First-principles data

Calculations on Cd3MgSeTe3 in Amm2 with r²SCAN yield a mean atomic volume of 33 Å^3/atom.
With LDA, we obtain for Cd2RhMg3 in P4/mmm a N(E) within ~0.2 eV of EF of 0.298 states/eV per atom.
Calculations on isoferroplatinum (Pt3Fe) with r²SCAN (remark: not the ground state) yield an a of 3.890 Å, a ρ of 18.09 g/cm³, a mean NN distance of 2.750 Å and an average bond length from Pt to its 12 closest atoms of 2.750 Å. In experiments on it, a = 3.864 Å (diffraction) and the density is 18.41 g/cm³ (isoferroplatinum, calculated from X-ray cell).
Calculations on ZnAuNiSr in R3m with PBEsol yield a mean atomic volume of 21 Å^3/atom.